DFT results

With r2SCAN, we obtain for Hf2CuGaSb2 in P-4m2 a formation energy of -0.2 eV/atom. With r²SCAN+U, we obtain for Ni3Al2O8 in C2/m a volume of 10 Å³/atom. Calculations on Ag<sub>2</sub>AuIn<sub>5</sub>Bi in P3m1, trigonal with r2SCAN yield a density of 8.85 g/cm³, an energy above competing phases of 46 meV/atom, a cohesive energy of 2.71 eV/atom and a states at Fermi level of 0.36 per eV per atom. With r2SCAN, we obtain for CsRbTe2 in P-6m2 a density of 3.82 g/cm³, an energy above competing phases of 32 meV/atom and a cohesive energy of 2.51 eV/atom. With r²SCAN+rVV10, we obtain for ErTmN<sub>2</sub> in R-3m, rhombohedral a density of 10.99 g/cm³ and an energy above competing phases of 0 meV/atom. With r2SCAN, we obtain for ZrNiPb half-Heusler a magnetic moment of 0.0 μB/atom. With r2SCAN, we obtain for LiGd2AsS2 in Immm a density of 5.43 g/cm³, an energy above competing phases of 48 meV/atom and a cohesive energy of 4.98 eV/atom. With r2SCAN, we obtain for CsRe(PO<sub>4</sub>)<sub>2</sub> in P-3, trigonal a density of 4.45 g/cm³, an energy above competing phases of 20 meV/atom and a cohesive energy of 5.32 eV/atom. With r2SCAN, we obtain for SmGa in Cmcm, orthorhombic a density of 7.20 g/cm³, an energy above competing phases of -30 meV/atom and a states at Fermi level of 0.68 per eV per atom. With PBEsol+DMFT at 600 K, we obtain for LiVCl<sub>3</sub> in P6<sub>3</sub>22, hexagonal (double counting: following, kelvin: 600) a magnetic ions' share of the states at the poorer edge of the gap by DMFT, taken as 0 if there is no gap or a wide band sets it of 88 %. With PBE, we obtain for MnFe<sub>5</sub>As<sub>3</sub> in Amm2, orthorhombic a density of 8.12 g/cm³, an energy above competing phases of 68 meV/atom, a cohesive energy of 4.24 eV/atom and a states at Fermi level of 0.98 per eV per atom. With r²SCAN+U, we obtain for Hf<sub>2</sub>Mo<sub>2</sub>I<sub>5</sub>Cl<sub>9</sub> in P1, triclinic a volume of 36 Å³/atom. Calculations on YFe<sub>4</sub>Al<sub>8</sub> in I4/mmm, tetragonal with PBE yield a formation energy of -0.4 eV/atom. With r²SCAN+rVV10, we obtain for Li<sub>2</sub>CuN in P6/mmm, hexagonal a density of 3.57 g/cm³, an energy above competing phases of 37 meV/atom and a cohesive energy of 3.38 eV/atom. With r2SCAN, we obtain for LaNi<sub>4</sub>Zn in P-6m2, hexagonal a shear modulus of 54 GPa and a Young's modulus of 144 GPa. With r2SCAN, we obtain for tetragonal BaO<sub>2</sub> in I4/mmm, tetragonal a density of 5.65 g/cm³, an energy above competing phases of -208 meV/atom and a cohesive energy of 4.66 eV/atom. As measured, BaO2 (I4/mmm) has a density of 5.43 g/cm³ (tetragonal). With r²SCAN+D3, we obtain for MgBr<sub>2</sub>·2H<sub>2</sub>O in C2/m, monoclinic a formation energy of -1.3 eV/atom. Calculations on AlBO<sub>2</sub>F<sub>2</sub> in Pnma, orthorhombic with PBE0 yield a calculated least direct gap of 9.38 eV, a density of 3.42 g/cm³ and an energy above competing phases of 186 meV/atom. With PBEsol+DMFT at 600 K, paramagnetic, we obtain for karelianite (V<sub>2</sub>O<sub>3</sub>) (double counting: following, kelvin: 600) a paramagnet's gap by DMFT of 0.0 eV, a mass enhancement by DMFT of 4.5, an electronic heat capacity coefficient γ by DMFT, per formula unit of 69.6 mJ/(mol K²), a paramagnet's largest lasting local moment along one axis by DMFT of 1.5 μB and a largest instantaneous local moment along one axis by DMFT of 2.03 μB. In experiments on V2O3 (C2/c), the band gap is 0.6 eV (at an unstated temperature). With r²SCAN+U, we obtain for Co3O2(BO3) in P2/m a formation energy of -1.6 eV/atom. Calculations on Ta6Os3Cu in R3m with PBE yield a magnetic moment of 0.0 μB/atom. With DD-RSH-CAM with spin-orbit coupling, we obtain for TlCdO<sub>2</sub>Cl in C2/m, monoclinic a calculated band gap of 2.8 eV. Calculations on YIrGe<sub>2</sub> in Immm, orthorhombic with r2SCAN yield a volume of 19 Å³/atom. With HSE06, we obtain for Cs<sub>2</sub>CdBr<sub>4</sub> in Ama2, orthorhombic a calculated band gap of 4.7 eV.